| compound | space group | system | method | remark | result | measured |
|---|---|---|---|---|---|---|
| BIn5P3Sb3 | P3m1, #156 | - | r2SCAN | - | volume 27.5 Å³/atom | - |
| Cu2Se2Sr | P-3m1, #164 | - | WC | - | hole mass (harmonic mean over directions) 0.174 m_e | - |
| AsCuSr | I41md, #109 | - | PET-OMat-S (machine-learned potential) | - | elastic constant C44 31.50 GPa; Poisson's ratio (Hill average) 0.237; longitudinal speed of sound in a polycrystal 4.291 km/s; transverse speed of sound in a polycrystal 2.518 km/s; elastic Debye temperature 293.2 K | - |
| AuSn2Sr | Cmcm, #63 | [100] axis strained uniaxially by -1% | SevenNet-0 (machine-learned potential) | - | volume 28.6 Å³/atom | - |
| M-carbon (C) | - | - | PET-OMat-S (machine-learned potential) | - | lowest optical phonon at the zone centre (negative if imaginary) 462.4 cm⁻¹ | - |
| Ga3Mg3PdSn2 | P-62m, #189 | - | AM05 | doubtful: it includes the strain energy of another functional's geometry | formation energy -0.26 eV/atom | - |
| K2CO3 (dipotassium carbonate) | P21/m, #11 | - | HSE06 | - | theoretical band gap 5.29 eV | - |
| MnPd5 | Amm2, #38 | [100] axis strained uniaxially by -0.75% | HSE06 | - | magnetic moment 0.08 μB/atom | - |
| Hg3Se3Te4Zn4 | R3m, #160 | biaxial ε_∥ = +2%, (0001) plane | SG4 | - | energy relative to the unstrained cell 5.305 meV/atom; mean in-plane stress, positive in tension 1.524 GPa | - |
| M'-yttrium tantalate | - | shear strain of +3.6% between the [100] and [010] directions | sX-LDA | - | theoretical band gap 5.37 eV | unstrained YTaO4 (P2/c): band gap 5.1 eV (powder, absorption edge and luminescence excitation) |
| Cu3S4Sb | Amm2, #38 | Imm2-type ordering | r2SCAN | doubtful: a label or description may not fit the structure that was computed | formation energy -0.26 eV/atom | Cu3S4Sb (I-42m): formation enthalpy -200 kJ/mol (298 K, EMF) |
| Cr2CuIr3 | P4/mmm, #123 | - | PBEsol | - | density 16.12 g/cm³; mean distance to the nearest neighbour 2.568 Å; lattice constant a 2.671 Å; lattice constant c 10.75 Å; mean distance from the Ir site to its 12 nearest neighbours 2.626 Å | - |
| Mg3Al2Se6 | R3 | - | rSCAN | - | volume 26.4 Å³/atom | - |
| RbCaH3 | Pm-3m | +2.4% biaxial strain in the (001) plane | HSE03 | - | volume 19.3 Å³/atom | unstrained RbCaH3 (Pm-3m): volume 18.80 Å³/atom (diffraction) |
| Cu5Ru3Ti8 | P4mm, #99 | - | r2SCAN | - | lattice constant a 4.422 Å; lattice constant c 11.76 Å; density 7.251 g/cm³; mean distance to the nearest neighbour 2.577 Å | - |
| B4C4La | P-6m2, #187 | biaxial ε_∥ = +1.2%, (0001) plane | MS1 | - | density of states within about 0.2 eV of the Fermi level 0.404 states/eV per atom; energy relative to the unstrained cell 6.549 meV/atom; mean in-plane stress, positive in tension 6.245 GPa | - |
| NiRu3 | Pmm2, #25 | biaxial ε_∥ = -1.5%, (001) plane | PBEsol | - | density of states within about 0.2 eV of the Fermi level 1.011 states/eV per atom; mean Fermi velocity 3.465 10⁵ m/s; energy relative to the unstrained cell 11.56 meV/atom; mean in-plane stress, positive in tension -9.462 GPa | - |
| AgAu3O4 | P1, #1 | - | SOGGA | - | density of states within about 0.4 eV of the Fermi level 0.252 states/eV per atom | - |
| rutile VO2 | P42/mnm | -2.4% uniaxial strain along [110] | r2SCAN | - | lattice constant a 4.488 Å; lattice constant c 2.861 Å; density 4.780 g/cm³; mean distance to the nearest neighbour 1.899 Å; shortest distance from O to its first shell of neighbours 1.883 Å; longest distance from O to its first shell of neighbours 1.927 Å | unstrained VO2 (rutile, P42/mnm): a = 4.53, c = 2.869 Å (tetragonal high-temperature phase); unstrained VO2 (tetragonal, P42/mnm): density 4.65 g/cm³ (theoretical density) |
| CuLi2PS4 | Pc, #7 | - | PBEsol | - | theoretical smallest direct gap 1.998 eV | - |
| MgS6SeZn6 | R3m, #160 | biaxial ε_∥ = +2%, (0001) plane | r2SCAN | - | volume 21.0 Å³/atom | - |
| BaCaSnO4 | Cmc21 | - | PBEsol | doubtful | hole mass (harmonic mean over directions) 1.937 m_e | - |
| C6H11NO2 | P-1, #2 | [010] axis strained uniaxially by +1% | HSE06+D3(BJ) | doubtful: a label or description may not fit the structure that was computed | theoretical band gap 6.57 eV | - |
| CdScAu | P-62m | - | PET-OMat-S (machine-learned potential) | - | volume 20.6 Å³/atom | - |
| C8H20Cl4Se2Sn | P21/c, #14 | at 1 GPa | r2SCAN+D3(BJ) | - | electron effective mass 1.82 m_e | - |
| PtB (platinum monoboride) | I41/amd, #141 | - | LDA | doubtful: it includes the strain energy of another functional's geometry | formation energy 0.13 eV/atom | - |
| Br2ClCs4H | P2/m, #10 | - | vdW-DF-C09 | doubtful | electron effective mass 1.15 m_e | - |
| Cu2LuMg | Fm-3m, #225 | - | PBEsol | without LO-TO splitting | highest zone-center phonon 244 cm-1 | - |
| Pd3Al | I4/mmm | - | rSCAN | doubtful: it includes the strain energy of another functional's geometry | energy relative to the Pm-3m structure -7.77 meV/atom | - |
| In6BAs7 | R3m | - | r2SCAN | - | formation energy -0.18 eV/atom | - |
| Cl6NaSmTl2 | Fm-3m, #225 | - | r2SCAN | - | magnetic moment 0.50 μB/atom | - |
| carbon dioxide-III | Cmce, #64 | at 1 GPa | EV93 | - | hole mass (harmonic mean over directions) 2.960 m_e | - |